ordered Ge0.5Si0.5O2 (Cmmm, #65); PBE; hole mass (harmonic mean over directions) 1.344 m_e
zinc blende silver bromide, (001) plane strained biaxially by +1.5%; PBE; hole mass (harmonic mean over directions) 0.605 m_e; energy relative to the unstrained cell 0.518 meV/atom; mean in-plane stress, positive in tension 0.179 GPa [lab value: unstrained AgBr (Fm-3m): hole mass 1.71 m_e (single crystal, polaron mass; one of two values from band anisotropy, cyclotron resonance)]
ordered InGa0.5Al0.5O3 (R3, #146), (0001)-plane biaxial strain: +3%, cell clamped out of plane; r²SCAN+D4; hole mass (harmonic mean over directions) 2.646 m_e
ordered Ba0.5Ca0.5TiO3 (P4mm, #99), (001)-plane biaxial strain: +3%, cell clamped out of plane; MS2 (remark: doubtful); hole mass (harmonic mean over directions) 1.642 m_e
CdSnO2 (P4/nmm, #129), pressure: 1 GPa; r²SCAN+D3(BJ); hole mass (harmonic mean over directions) 0.615 m_e
K2SeBr6 (Fm-3m), -0.5% uniaxial strain along [110]; PBE (remark: doubtful); hole mass (harmonic mean over directions) 1.163 m_e
SrAl2B2O7 (R32); PBEsol (remark: doubtful); hole mass (harmonic mean over directions) 4.637 m_e
Sc2PbHfO6 (R-3, #148), pressure: 3 GPa; PBEsol; hole mass (harmonic mean over directions) 2.366 m_e
Ga4Al2PAs5 (Cm, #8), (100) plane strained biaxially by +3%; PBEsol; hole mass (harmonic mean over directions) 0.116 m_e; energy relative to the unstrained cell 18.92 meV/atom; mean in-plane stress, positive in tension 4.392 GPa
In4Al2P5As (Pmm2, #25); r²SCAN; hole mass (harmonic mean over directions) 0.227 m_e
ordered Si0.75Ge0.25O2 (Pmmm, #47), +1.5% axial strain in the [100] direction; PBEsol; hole mass (harmonic mean over directions) 1.223 m_e; energy relative to the unstrained cell 2.964 meV/atom; uniaxial stress, positive in tension 7.826 GPa
Zn2CdGa2GeO8 (Cm, #8), ε = -1.5% along [010], all other strain components zero; WC (remark: doubtful); hole mass (harmonic mean over directions) 2.279 m_e
Al3B5As8 (Pmm2, #25); LDA; hole mass (harmonic mean over directions) 0.419 m_e
CdZnS2 (P-4m2), +2% uniaxial strain along [110], other dimensions held; PBEsol; hole mass (harmonic mean over directions) 0.325 m_e; energy relative to the unstrained cell 2.537 meV/atom; uniaxial stress, positive in tension 1.872 GPa
silica (Ama2, #40), (100) plane strained biaxially by +2%; PBEsol (remark: doubtful); hole mass (harmonic mean over directions) 3.971 m_e
Hf2N2O (Cm, #8), +6.75% [010]/[100] shear strain; PBE (remark: doubtful); hole mass (harmonic mean over directions) 1.140 m_e
ordered Mo0.5W0.5S2 (C2/m, #12), (100)-plane biaxial strain: +1%, cell clamped out of plane; GFN1-xTB (tight binding); hole mass (harmonic mean over directions) 1.003 m_e
NaAgSc2S4 (C2/m), at 1 GPa; PBE; hole mass (harmonic mean over directions) 0.510 m_e
CdScInO4 (R3m); RPBE (remark: doubtful); hole mass (harmonic mean over directions) 2.442 m_e
ordered GaTe0.25Se0.25S0.5, 2D sheet, biaxially strained in plane by +2%; PBEsol+D3(BJ); hole mass (harmonic mean over directions) 0.202 m_e; energy relative to the unstrained cell 6.216 meV/atom; mean in-plane stress, positive in tension 1.758 N/m
lanthanum lutetium oxide (C2/m, #12), -0.75% axial strain in the [010] direction; PBE (remark: doubtful); hole mass (harmonic mean over directions) 2.181 m_e
ScGaP2O8 (P-4, #81), (001) plane strained biaxially by +2%; r²SCAN (remark: doubtful); hole mass (harmonic mean over directions) 5.297 m_e
cubic hafnia; PBEsol; hole mass (harmonic mean over directions) 0.706 m_e; shear modulus (Hill average) 120.7 GPa; Young's modulus (Hill average) 315.4 GPa; elastic constant C11 595.8 GPa; elastic constant C44 72.49 GPa [lab value: HfO2 (P21/c): shear modulus 109.2 GPa (powder, sonic resonance at room temperature); HfO2 (monoclinic, P21/c): Young's modulus 240 GPa (298 K)]
copper(I) perrhenate (Fd-3m, #227); LAK (remark: doubtful); hole mass (harmonic mean over directions) 3.353 m_e